Computed values

Compound; Symmetry; System; Method; Volume [Å³ per atom]; expt.
AgCd2AlS4; I-42m; -; HSE06; 23.4; -
KLuS2; No. 166; -; r2SCAN; 24.7; volume = 24.61 Å³/atom (301 K, diffraction)
Zr5Ru4In; P4/mmm; -1.2% uniaxial strain along [100]; r2SCAN; 18.2; -
Sr3Fe2PbO9; No. 164; -; r2SCAN; 12.5; -